1. H2Mg2SiO5 (space group Imm2, #44), -1% (001) biaxial strain: SCAN calculated direct gap Eg,dir 5.266 eV
2. TiPt2S6 (space group P-3m1): r2SCAN+rVV10 calculated electronic band gap 0.00 eV
3. tungsten disulphide (WS2) (space group P63/mmc, #194), +1.2% (0001) biaxial strain: PBE+D3(BJ) unit-cell edge length a 3.191 Å, lattice parameter c 12.09 Å, calculated density 7.725 g/cm^3, average nearest-neighbour interatomic distance 2.415 Å, minimum distance from S to its nearest neighbors 2.415 Å, longest center-to-vertex distance in the S coordination polyhedron 2.415 Å [lab value: unstrained WS2 (2H, P63/mmc): a = 3.153, c = 12.323 Å (X-ray diffraction); unstrained WS2 (tungstenite, P63/mmc): density = 7.7325 g/cm³ (X-ray)]
4. Nb2ZrMoO8 (space group Pmm2, #25), uniaxial strain ε = +3% along [010]: MACE-MPA-0 (machine-learned potential) volume 11.2 Å3/atom